SnTe₂ [No. 43] by PET-OMat-S (machine-learned potential) => volume per atom 45.8 Å3/atom
Al₂GaP₃ [No. 44], -2% uniaxial strain along [100] by PET-OMat-S+D3(BJ) (machine-learned potential) => volume per atom 20.0 Å3/atom
Ag₂CuS₄Sb [No. 121] by PET-OMAD-S (machine-learned potential) => volume per atom 21.6 Å3/atom
TiPtAg [P4/nmm] by r2SCAN+SOC => volume per atom 16.3 Å3/atom
Ag₂CaGeSi [No. 107] by BLYP => volume per atom 21.6 Å3/atom
Al₃Ga₂N₅ [No. 44], at 10 GPa by PET-OMat-S (machine-learned potential) => volume per atom 10.5 Å3/atom
AlPdRhZn [No. 99] by r2SCAN => volume per atom 13.6 Å3/atom
O₂Y [No. 38] by AM05 => volume per atom 12.6 Å3/atom; vs lab value: O2Y (P21/c): volume 17.16 Å³/atom (diffraction)
BaPb₂Te₃ [No. 164] by PET-OMAD-S (machine-learned potential) => volume per atom 36.3 Å3/atom
Al₄As₄GaSb [No. 119] by PET-MAD-S 1.6 (machine-learned potential) => volume per atom 24.2 Å3/atom
Cs2Rb2OIBr [I4mm] by r2SCAN => volume per atom 41.4 Å3/atom
Ca₂GaInN₂ [No. 99], at 3 GPa by AM05 => volume per atom 16.2 Å3/atom
At₄La₄Se₃Te [No. 8] by PET-MAD-S 1.6+D3(BJ) (machine-learned potential) => volume per atom 39.6 Å3/atom
HfIn₂Li₂Zn [No. 107] by OFR2 => volume per atom 17.6 Å3/atom
hexagonal perovskite Cl₃CsV by r2SCAN (remark: not the ground state) => volume per atom 28.3 Å3/atom; vs lab value: volume 26.79 Å³/atom (diffraction)
Ga₃Y₂Zn [No. 156] by PET-OMAD-S (machine-learned potential) => volume per atom 19.5 Å3/atom
PbSiSn [No. 44] by PBEsol => volume per atom 31.0 Å3/atom
TaSi [P-6m2] by HSE06 => volume per atom 15.8 Å3/atom
HgSnSe [P3m1] by MS-PBEl => volume per atom 29.5 Å3/atom
Cu₃InO₆Y₂ [No. 12] by PBEsol => volume per atom 14.6 Å3/atom
Cd2Zn3O5 [Cm], +2.4% uniaxial strain along [100] by HSE06 => volume per atom 13.6 Å3/atom
BaCaIr₂N₂ [No. 115] by r2SCAN => volume per atom 18.6 Å3/atom
AcCs₂LaS₂Se₂ [No. 10] by PET-MAD-S 1.6 (machine-learned potential) => volume per atom 35.3 Å3/atom
S₂Se₃Sn₅ [No. 139] by vdW-DF2 => volume per atom 29.8 Å3/atom